Simulation summary

| Crystal | Symmetry | Case | experimental value | Theory | Result |
|---|---|---|---|---|---|
| MgAsP | Pna2_1 | - | - | mBEEF | harmonic mean of the directional hole effective masses 0.953 m_e |
| Pt3PdSi4 | P-1 | - | - | r2SCAN | average volume per atom 15.0 Å³/atom |
| NiCs2Cl5 | P4/mmm | - | - | HISS | harmonic mean of the directional hole effective masses 1.473 m_e; highest Γ-point phonon frequency of the simulation cell 369.3 cm-1; largest atomic spin magnetic moment 1.087 Bohr magnetons |
| Co4IrTa | F-43m | - | - | LDA | magnetic moment per atom 0.57 μ_B/atom |
| Ti | P6/mmm | +0.5% uniaxial strain along [0001] | unstrained Ti (P63/mmc): volume = 17.66 Å³/atom (diffraction) | GFN1-xTB (tight binding) | average volume per atom 18.3 Å³/atom |
| ZnLi2SiTe4 | I-4 | - | - | PET-OMat-S+D3(BJ) (machine-learned potential) | second-order elastic constant C44 20.83 GPa; Poisson's ratio ν_H in the Hill approximation 0.329; isotropic aggregate V_P 3.317 km s⁻¹; S-wave velocity of the polycrystalline material 1.673 km s⁻¹; θ_D from the mean sound velocity 183.7 K |
| germanium tetrabromide | I-42m | at a pressure of 6 GPa | - | LDA | harmonic mean of the directional hole effective masses 0.872 m_e |
| VSrF6 | R-3m | FM | - | HSE06 | largest atomic spin magnetic moment 0.958 Bohr magnetons |